DFT results

crystal	symmetry	system	expt.	theory	result
AgLiPS3	P-31m, No. 162	-	-	r2SCAN+D4	density 3.62 g/cm^3; energy above the convex hull of competing phases 13 meV/atom
CuK2O6Os	I4/mmm, No. 139	-	-	r²SCAN	net magnetic moment μ 0.0 μ_B/atom
α-boron suboxide	-	-	-	HSE	theoretical minimum direct band gap 2.80 eV
KLi2Be3P3	P63/mmc	-	-	r2SCAN+rVV10	elastic shear modulus 44 GPa; modulus of elasticity in tension 104 GPa
CuF6LiRu	C2, No. 5	-	-	r2SCAN+rVV10	mean atomic volume 11 Å^3/atom
LiBaP	P-6m2	-	-	HSE	theoretical minimum direct band gap 1.36 eV
cesium iodide	P-6m2, No. 187	-	-	HSE	net magnetic moment μ 0.0 μ_B/atom
As2O12W3	P31m, No. 157	-	-	r²SCAN	density 5.67 g/cm^3; energy above the convex hull of competing phases 20 meV/atom; cohesive energy per atom 5.73 eV per atom
I8Nb4O5	C2, No. 5	-	-	HSE06+D3	net magnetic moment μ 0.0 μ_B/atom
FeS	Imm2	-	-	r2SCAN+rVV10	net magnetic moment μ 0.0 μ_B/atom
Cu2ZrCl6	R-3	-	-	HSE06+D3	theoretical minimum direct band gap 3.21 eV; density 3.53 g/cm^3; energy above the convex hull of competing phases 10 meV/atom
CsRbPtAs2	Cmcm	-	-	r2SCAN+rVV10	mean atomic volume 31 Å^3/atom
AgCaCuF6	R-3, No. 148	-	-	r²SCAN	highest magnetic moment on any atom 1.04 μB; magnetisation μ_0M 0.00 T; FM stabilisation energy against the most favourable competing order -12.4 meV per magnetic atom
NaYbSi2O6	C2/c	-	-	the Hubbard-I limit (on PBEsol, with multiplets scaled to measurement)	valency of the lanthanide ion within Hubbard-I 3; Δ_CT (occupied bands → 4f states) 4.5 eV
Ba2BiInS5	Cmc2_1, No. 36	-	-	r²SCAN	elastic shear modulus 21 GPa; modulus of elasticity in tension 55 GPa
silica	Fdd2, No. 43	-	SiO2 (P3221): volume 13.03 Å³/atom (diffraction)	GGA-PBE	mean atomic volume 14 Å^3/atom
iron pyroborate	P-1, No. 2	-	-	r2SCAN+U	highest magnetic moment on any atom 3.43 μB; magnetisation μ_0M 0.00 T; FM stabilisation energy against the most favourable competing order -4 meV per magnetic atom
CsNO2	Imm2	no spin	-	r2SCAN+rVV10	theoretical minimum direct band gap 2.97 eV
N2NaV	Pna2_1, No. 33	-	-	r²SCAN	theoretical E_g 1.4 eV
BCV3	Cmcm, No. 63	-	-	r²SCAN	enthalpy of formation -0.6 eV per atom
Ba3NiTa2O9	P-3m1	-	-	GGA-PBEsol	frontier d-band width W 0.32 eV; largest hopping integral in the frontier d bands 0.037 eV; energy spread of the frontier d-orbital levels 0.00 eV
Ba2O7PdSi2	P-42_1m, No. 113	-	-	r²SCAN	density 4.73 g/cm^3; cohesive energy per atom 5.75 eV per atom
Ga3AlN4	Pm	-	-	AFQMC on the volume (against r2SCAN)	AFQMC volume correction 0.7 %
lithium molybdenum selenide	Pcca, No. 54	-	-	HSE	theoretical minimum direct band gap 0.53 eV
ZnReCl6	Fm-3m	-	-	r²SCAN	density 3.47 g/cm^3; energy above the convex hull of competing phases 228 meV/atom; cohesive energy per atom 2.91 eV per atom
Ga2Ni2ScTi	P6_3/mmc, No. 194	-	-	r²SCAN	density 6.55 g/cm^3; cohesive energy per atom 4.55 eV per atom; DOS at E_F 0.424 per eV per atom
AsPtU	P-3m1, No. 164	-	-	r²SCAN	density 13.34 g/cm^3; energy above the convex hull of competing phases -17 meV/atom; cohesive energy per atom 5.68 eV per atom; DOS at E_F 0.63 per eV per atom
BLiSi	F-43m, No. 216	-	-	r²SCAN	enthalpy of formation -0.2 eV per atom
monoclinic Cr3Te4	-	-	-	r²SCAN	enthalpy of formation -0.5 eV per atom
Cs3S4Ta	P2_13, No. 198	-	-	r2SCAN+rVV10	theoretical E_g 3.4 eV
Au3S2Tl	P-3m1, No. 164	-	-	r²SCAN	enthalpy of formation -0.2 eV per atom
Cu2F6Rb	I4_1/amd, No. 141	-	-	r²SCAN	mean atomic volume 14 Å^3/atom